First-principles data

| Compound | Symmetry | Functional | Formation energy [eV per atom] | measured |
|---|---|---|---|---|
| B11Ba4FO20 | Cmc2_1 | revTPSS | -2.70 | - |
| IrO2 | P42/mnm | hybrid DFT (HSE06) | -0.77 | formation enthalpy -58 kcal/mol, or -0.838 eV/atom (298 K) |
| Ba3Bi2TeO9 | P-3c1 | rVV10 | -2.10 | - |
| FeGeH6O6 | P1 | HSEsol | -1.36 | - |
| alpha-CTa2 | P-3m1 | vdW-DF-cx | -0.67 | formation enthalpy -210 kJ/mol, or -0.72 eV/atom (298.15 K) |
| CsCl-type RhY | - | DFT (LDA) | -0.83 | formation enthalpy -152 kJ/mol (298 K, high temperature calorimetry) |
| o-MnO3Tb | - | vdW-DF2 | -2.98 | - |
| CdI2-type I2Mg | - | vdW-DF3-opt2 | -1.08 | formation enthalpy -364.1 kJ/mol (quoted from a thermochemical compilation) |